monoclinic In4 Sc1 (P2$_1$/m) by r²SCAN → density of states within about 0.2 eV of the Fermi level 0.423 states/eV per atom
D022 NbAl$_3$, under biaxial strain of -1% in the (110) plane by r²SCAN → lattice constant a 3.820 Å, lattice constant c 8.492 Å, density 4.660 g/cm³, mean distance to the nearest neighbour 2.684 Å, shortest distance from Al to its first shell of neighbours 2.684 Å, longest distance from Al to its first shell of neighbours 2.856 Å [experiment: unstrained NbAl3 (DO22, I4/mmm): density = 4.5 g/cm³ (approximate); unstrained NbAl3 (tetragonal, I4/mmm): a = 3.848, c = 8.615 Å]
As4 S3 Te3, two-dimensional structure, strained +1.5% along both in-plane axes by LDA → hole mass (harmonic mean over directions) 0.592 m_e, energy relative to the unstrained cell 2.786 meV/atom, mean in-plane stress, positive in tension 1.148 N/m
tetragonal Lu1 Mn2 Sn2 (I4/mmm), under biaxial strain of -3% in the (100) plane by HSE06 (remark: not the ground state) → density of states within about 0.2 eV of the Fermi level 0.515 states/eV per atom, largest spin moment on one atom 4.328 μB, energy relative to the unstrained cell 13.05 meV/atom, mean in-plane stress, positive in tension -3.191 GPa
hexagonal Mo6 P4 Zr1 (P$\bar{6}$m2) by r²SCAN → density of states within about 0.4 eV of the Fermi level 0.650 states/eV per atom
trigonal Ni3 Si4 Zr2 (P$\bar{3}$m1) by MACE-MPA-0 (machine-learned potential) → bulk modulus 125 GPa
S (C2/c), at 8 GPa by r²SCAN+D3(BJ) → volume 19.1 Å³/atom [experiment: S (Fddd) at ambient pressure: volume = 26.15 Å³/atom (293 K, diffraction)]
orthorhombic Al1 Nb6 Ti1 (Amm2) by MACE-MPA-0 (machine-learned potential) → shear modulus (Hill average) 34.78 GPa, Young's modulus (Hill average) 96.71 GPa, Poisson's ratio (Hill average) 0.390, longitudinal speed of sound in a polycrystal 5.127 km/s, transverse speed of sound in a polycrystal 2.174 km/s, elastic Debye temperature 280.1 K
monoclinic Br2 Hf1 S2 (C2/m) by rev-vdW-DF2 → volume 26.0 Å³/atom
hexagonal K1 Sb1 Sr1 (P6$_3$/mmc) by PBEsol+D3 → volume 33.3 Å³/atom
tetragonal Au4 Pd4 Zr1 (I4/mmm) by r²SCAN → volume 16.6 Å³/atom
pyrite-type PbO$_2$ (Pa$\bar{3}$), uniaxial strain ε = +1.5% along [001] by PBEsol → volume 13.0 Å³/atom [experiment: unstrained PbO2 (P42/mnm): volume = 13.88 Å³/atom (diffraction)]
orthorhombic Br2 Ca1 Cl1 Rb1 (Cmcm), in the unit cell of KCaClBr$_2$ by PBEsol → mean distance to the nearest neighbour 2.860 Å, mean distance from the Rb site to its 8 nearest neighbours 3.353 Å
rhombohedral Co6 Mo7 (R$\bar{3}$m), uniaxial strain ε = +3% along [1$\bar{1}$00] by CHGNet 0.3.0 (machine-learned potential) → volume 13.3 Å³/atom
Zn3Se2Te (I-4m2) by HSE06 → calculated band gap 2.02 eV
La2Ir4GaSi3 (P-4m2) by SevenNet-0 (machine-learned potential) (remark: without LO-TO splitting) → highest zone-center phonon 353 cm-1